We ran SCAN+rVV10 on hexagonal MoNiRu (P6̄m2) and found that its density of states within about 0.2 eV of the Fermi energy is 1.381 states/eV per atom and its mean Fermi velocity ⟨v_F⟩ is 2.991 10⁵ m/s.
When tetragonal Zr₂MnFeRu₄ (I4/mmm) is calculated with DFT (r2SCAN), the minimum optical phonon frequency ω_min at the Γ point (imaginary modes negative) is 111.7 cm⁻¹.
When hexagonal Ta₄Ru₃ (P6/mmm) is calculated with DFT (PBEsol), the density of states within about 0.2 eV of the Fermi energy is 1.470 states/eV per atom, the G_VRH is 87.60 GPa, the VRH Young's modulus is 236.4 GPa, the stiffness matrix element C11 is 417.0 GPa, the stiffness matrix element C12 is 218.7 GPa and the stiffness matrix element C13 is 156.4 GPa.
We ran DFT (r2SCAN) on tetragonal ScGa₂AlN₄ (P4̄2m) (under biaxial strain of -1.6% in the (100) plane) and found that its E_strain is 4.240 meV atom⁻¹ and its average in-plane normal stress (+ tensile, − compressive) is -3.670 GPa.
We ran WC on trigonal B₂NP (P3m1) (under biaxial strain of -1.5% in the (112̄0) plane) and found that its E_strain is 7.655 meV atom⁻¹ and its average in-plane normal stress (+ tensile, − compressive) is -9.516 GPa.
When CsRbLi2BrCl3 (Cm) is calculated with PET-MAD-S 1.6 (machine-learned potential), the heat of formation is -2.12 eV/atom.
We ran LAK on GaAl3As2Sb2 (P3m1) (remark: doubtful: it includes the strain energy of another functional's geometry) and found that its heat of formation is -0.33 eV/atom.
When rhombohedral CaPdBi₂O₆ (R3) is calculated with BEEF-vdW, the heat of formation is -1.38 eV/atom.
When hexagonal HfTaCS (P6̄m2) is calculated with vdW-DF2, the density of states within about 0.2 eV of the Fermi energy is 0.363 states/eV per atom.
When TlAgSe (P4/nmm) is calculated with r²SCANh, the theoretical smallest valence-to-conduction band gap at the same k-point is 1.486 eV.
When wurtzite boron phosphide (under biaxial strain of +2.25% in the (112̄0) plane, other dimensions fixed) is calculated with DFT (PBEsol) (remark: without LO-TO splitting), the top zone-centre optical mode is 787 cm⁻¹. When unstrained BP (zinc blende, F-43m) is measured, the highest zone-centre phonon is 794 cm⁻¹ (300 K, Raman scattering).
When tetragonal LaAl (I4/mmm) is calculated with r²SCAN+rVV10, the theoretical energy band gap is 0.00 eV. When LaAl (Cmcm) is measured, the band gap is 0 eV (a metal, no gap).
When monoclinic K₂CdBrCl₃ (Cm) is calculated with hybrid DFT (HSE06), the highest phonon frequency at q = 0 for the cell used in the calculation is 234.8 cm⁻¹ and the enthalpy of mixing ΔH_mix from the C2/m end members K₂CdBr₄ and K₂CdCl₄ is 3.520 meV atom⁻¹.
When tetragonal Zn₂PbGeP₄ (I4̄) is calculated with DFT (PBEsol), the bulk elastic modulus is 73 GPa.
When orthorhombic HfNi₅ (Cmmm) (under biaxial strain of +3% in the (100) plane) is calculated with HISS, the theoretical energy band gap is 0.00 eV.
When trigonal CuIr₂ (P3̄m1) is calculated with DFT (PBEsol), the elastic Debye temperature θ_D is 399.8 K.
We ran DFT (LDA) on Ba2PdPtGe6 (Amm2) and found that its density of states within about 0.2 eV of the Fermi energy is 0.335 states/eV per atom.
We ran PET-MAD-S 1.6 (machine-learned potential) on rhombohedral ordered Sn₀.₁Ge₀.₁Si₀.₈ (R3m) and found that its minimum optical phonon frequency ω_min at the Γ point (imaginary modes negative) is 51.73 cm⁻¹, its κ_l,avg (300 K) is 45.30 W m⁻¹ K⁻¹, its lattice thermal conductivity perpendicular to the c axis at 300 K is 58.05 W m⁻¹ K⁻¹, its lattice contribution to the c-axis thermal conductivity at 300 K is 19.78 W m⁻¹ K⁻¹ and its orientation-averaged phonon thermal conductivity at 300 K for isotopically pure material is 50.75 W m⁻¹ K⁻¹.
We ran GAM on TiRu2Ge (P4/mmm) and found that its minimum optical phonon frequency ω_min at the Γ point (imaginary modes negative) is 178.8 cm⁻¹.
We ran hybrid DFT (HSE06) on monoclinic InAl₃P₂Sb₂ (Cm) ([010]–[001] shear strain: +0.75%) (remark: without LO-TO splitting) and found that its top zone-centre optical mode is 395 cm⁻¹.
We ran DFT (PBEsol) on Zn3PI3 (Pm) (-3.6% uniaxial strain along [100]) and found that its V/N is 28.3 Å3/atom.
We ran vdW-DF-cx on Ni3Sn (P63/mmc) (+1.6% biaxial strain in the (10-10) plane, other dimensions held) and found that its density of states within about 0.2 eV of the Fermi energy is 0.624 states/eV per atom.
We ran PET-OMat-S (machine-learned potential) on tetragonal Co₂Al₃ (I4/mmm) (remark: without LO-TO splitting) and found that its top zone-centre optical mode is 395 cm⁻¹.
When hcp iridium (P6₃/mmc) is calculated with vdW-DF3-opt1 (remark: doubtful), the mean Fermi velocity ⟨v_F⟩ is 5.257 10⁵ m/s.
We ran DFT (PBEsol) on NaLuAs2O6 (R3) and found that its m_e* is 0.84 mₑ.
We ran DFT (PBEsol) on rhombohedral Sr₂ZnAl (R3m) and found that its intrinsic resistivity at 300 K is 41.0 μΩ cm.
We ran DFT (PBEsol) on RbAuS (Cmcm) (on the lattice of KAuS) (remark: without LO-TO splitting) and found that its top zone-centre optical mode is 342 cm⁻¹.
When orthorhombic YPtAg (Cmcm) is calculated with DFT (r2SCAN), the density of states within about 0.2 eV of the Fermi energy is 0.425 states/eV per atom, the polarization-averaged intraband plasma energy is 4.179 eV and the direction-averaged ρλ is 18.34 10⁻¹⁶ Ω m².
When Mg4Zn2S4TeSe (Cm) (+3% shear strain between [001] and [010]) is calculated with DFT (PBEsol) (remark: without LO-TO splitting), the top zone-centre optical mode is 350 cm⁻¹.
We ran AM05 on orthorhombic Fe₄Co₂Al₃Si₃ (Imm2) and found that its density of states within about 0.4 eV of the Fermi energy is 0.368 states/eV per atom.
We ran hybrid DFT (HSE06) on orthorhombic CsAlSeS (Ama2) (+0.5% strain applied along the [001] axis) and found that its theoretical energy band gap is 3.90 eV.
We ran TASK on monoclinic Mg₆TeS₅ (Cm) (remark: doubtful) and found that its directional harmonic mean hole mass ⟨1/m_h*⟩⁻¹ is 1.047 mₑ.